Crystal  Space group  Case  Method  Remark  Result  experimental value
MoPt2-type WPt₂  -  neutral W vacancy (VW), W-rich  r2SCAN  -  formation enthalpy 2.12 eV  -
cubic ordered ZnTe₀.₁₂₅Se₀.₈₇₅  F-43m, No. 216  Al on the Zn site (AlZn), 16e position (0.13, 0.13, 0.13), grown under conditions most conducive to this defect  r2SCAN with HSE06 band edges  -  E_form at the VBM (q = +1) -1.32 eV; E_form at the VBM (q = 0) 0.79 eV  -
NaAlF4  Cmcm  (010) surface, ending in Na over 2 F, from the bulk band edges  r2SCAN  -  ionization potential (IP) 8.39 eV  -
α-zinc pyrovanadate  -  Zn-on-vanadium antisite defect (Zn_V)  r2SCAN with HSE06 band edges  further charges may be stable  N_unpaired (q = +2) 1; N_unpaired (q = +1) 0.00; N_unpaired (q = 0) 1; N_unpaired (q = -2) 1; N_unpaired (q = -3) 0.00  -
Li4UO5  I4/m  (110) surface, ending in Li over O  r2SCAN  -  scalar surface stress ½ Tr f (positive if tensile) -0.5 N/m  -
hexagonal molybdenum dinitride  P6₃/mmc, No. 194  (0001)-oriented surface, terminated by N over Mo, from the bulk band edges  r2SCAN  -  electron affinity χ 5.48 eV  -
orthorhombic hafnium oxide  Pca2₁, No. 29  hafnium–oxygen divacancy (VHf–VO)  r2SCAN  v_Hf–v_O(-6) may not be converged; v_Hf(-4) may not be converged; v_Hf can rearrange into a lower defect  complex binding energy ((V_Hf-V_O)′′′′′′ formed from V_Hf′′′′ + V_O′′, energy released on pairing) -0.43 eV  -
monoclinic barium tin phosphide Ba₃Sn₂P₄  P2₁/c, No. 14  neutral Sn vacancy (VSn), Wyckoff 4e, x = 0.32, y = 0.74, z = 0.89, tin-rich growth conditions  r2SCAN+rVV10  ends as P on Sn's site beside a vacancy of P  formation enthalpy 1.31 eV  -
rhombohedral Eu₃As₂S₈  R-3c, No. 167  (0001)-oriented surface, terminated by As over 3 S, from the bulk band edges  r2SCAN+rVV10  -  electron affinity χ 5.14 eV  -
hexagonal BaHfSi₃O₉  P-6c2, No. 188  Si-on-Hf antisite defect (SiHf)  r2SCAN with HSE06 band edges  -  luminescence band width at 300 K for capture of an electron by the defect with charge +1 0.84 eV  -
monoclinic SrGa₂Si₂O₈  P2₁/c, No. 14  Si-on-Ga antisite defect (SiGa), 4e Wyckoff site, (x, y, z) = (0.07, 0.69, 0.05)  r2SCAN with HSE06 band edges  further charges may be stable  (+/0) donor level above the valence band 5.53 eV; (+/0) donor level below the conduction band 0.44 eV  -
orthorhombic hafnium triselenide  Cmcm, No. 63  (130)-oriented surface, terminated by Se over Se and HfSe  r2SCAN+rVV10  -  surface relaxation Δz of the outer Se atoms (relative to the slab center, outward positive) 0.02 Å  -
Heusler DyPd₂Sn  -  (110)-oriented surface, terminated by DyPd₂Sn over DyPd₂Sn  r2SCAN  -  scalar surface stress ½ Tr f (positive if tensile) 2.7 N/m  -
PKU-5 (Al4B6O15)  -  interstitial H, in the growth that favours it most  r2SCAN with HSE06 band edges  -  E_form at the VBM (q = +1) -2.02 eV; E_form at the VBM (q = -1) 5.83 eV  -
orthorhombic calcium indium sulfide  Cccm, No. 66  In-on-S antisite defect (InS), 8l site at (0.21, 0.93, 0)  DD-RSH-CAM  further charges may be stable  (3+/+) transition level above the valence band 1.54 eV; (3+/+) transition level below the conduction band 2.05 eV; (+/0) donor level above the valence band 2.56 eV; (+/0) donor level below the conduction band 1.04 eV; (0/−) acceptor level above the valence band 2.88 eV; (0/−) acceptor level below the conduction band 0.71 eV  -
cubic scandium oxide  -  Fe at an interstitial site (Feᵢ), under the most favorable growth conditions for the defect  r2SCAN with HSE06 band edges  further charges may be stable  ΔH_f (E_F = E_VBM + E_g/2) 2.87 eV  -
rhombohedral ordered BaSe₀.₅S₀.₅  R-3m, No. 166  Ba vacancy (VBa), under the most favorable growth conditions for the defect  r2SCAN+rVV10 with HSE06 band edges  further charges may be stable  E_form at the VBM (q = -2) 4.38 eV  -
TbIrGe2  Immm  (001) surface, ending in 2 Ge over 2 Ir  r2SCAN  -  workfunction 4.72 eV  -
rhombohedral cesium lithium scandium chloride Cs₂LiScCl₆  R-3m, No. 166  Sc-on-Li antisite defect (ScLi), under the most favorable growth conditions for the defect  r2SCAN+rVV10 with HSE06 band edges  further charges may be stable  ΔH_f (E_F = E_VBM + E_g/2) -2.40 eV  -
monoclinic nickel antimonide Ni₅Sb₂  C2/m, No. 12  (100)-oriented surface, terminated by 2 Ni over NiSb, NiSb, 2 Ni and 2 Ni and, on the other side, terminated by NiSb over NiSb, 2 Ni and 2 Ni  r2SCAN  -  average surface energy 1.36 J/m²; average tensile surface stress (τ_11 + τ_22)/2 1.9 N/m  -
La2MgZnTe5  Cmc21  interstitial H, in the growth that favours it most  r2SCAN+rVV10 with HSE06 band edges  -  E_form at the VBM (q = +1) 1.25 eV; E_form at the VBM (q = 0) 2.08 eV; E_form at the VBM (q = -1) 2.58 eV  -
alpha-tin selenide  -  Se vacancy (VSe)  HSE06  further charges may be stable  (2+/0) transition level above the valence band 0.68 eV; (2+/0) transition level below the conduction band 0.36 eV  -
orthorhombic magnesium zinc rhodium oxide MgZnRhO₄  Imma, No. 74  (101)-oriented surface, terminated by Mg over Zn  r2SCAN  -  workfunction 1.96 eV  -
rhombohedral potassium zinc arsenide K₄ZnAs₂  R-3m, No. 166  Zn-on-As antisite defect (ZnAs), under the most favorable growth conditions for the defect  r2SCAN+rVV10 with HSE06 band edges  -  E_form at the VBM (q = +2) 0.97 eV; E_form at the VBM (q = +1) 0.77 eV; E_form at the VBM (q = 0) 1.46 eV; E_form at the VBM (q = -1) 3.06 eV  -
monoclinic Re₃S₄Br  P2₁/c, No. 14  (001)-oriented surface, terminated by Br over S, ReS₂ and 2 Re, from the bulk band edges  r2SCAN  -  ionization potential (IP) 6.82 eV  -
orthorhombic CBTSe  Ama2, No. 40  (011)-oriented surface, terminated by Se over Ba₂Se₂, from the bulk band edges  r2SCAN+rVV10  -  electron affinity χ 3.46 eV  -
triclinic Sr₂B₅O₉(OH)·H₂O  P1, No. 1  F on the O site (FO), 1a site at (0.85, 0.21, 0.21)  HSE06  -  (+/−) transition level above the valence band 3.90 eV; (+/−) transition level below the conduction band 3.05 eV  -
orthorhombic MgZr₃PdPt₂In₂  Amm2, No. 38  (131)-oriented surface, terminated by PdIn over Zr and, on the other side, terminated by 2 Pt over 2 Zr  r2SCAN  -  average surface energy 1.45 J/m²; average tensile surface stress (τ_11 + τ_22)/2 1.5 N/m  -
Ba3CdTa2O9  P-3m1  (0001) surface, ending in half a plane of Cd over Ba, from the bulk band edges  HSE06  -  ionization potential (IP) 4.74 eV  -
Rh2O3(II)-type ferric oxide  -  (001)-oriented surface, terminated by half a layer of O over O and Fe, from the bulk band edges  r2SCAN+U  -  ionization potential (IP) 6.98 eV  Fe2O3 (hematite (alpha, corundum type), R-3c): ionisation energy = 6.6 eV (film, photoelectron spectroscopy)
2H-tungsten disulfide  P6₃/mmc, No. 194  W-on-S antisite defect (WS), under the most favorable growth conditions for the defect  r2SCAN+rVV10 with HSE06 band edges  -  E_form at the VBM (q = +2) 4.77 eV; E_form at the VBM (q = +1) 4.33 eV; E_form at the VBM (q = 0) 5.05 eV; E_form at the VBM (q = -1) 6.16 eV  -
orthorhombic ruthenium diboride  -  Cr as a dilute alloying solute  r2SCAN  it replaces Ru; with a chemical potential of -0.94 eV for the replaced atom  solution energy relative to the elemental solute -1.14 eV  -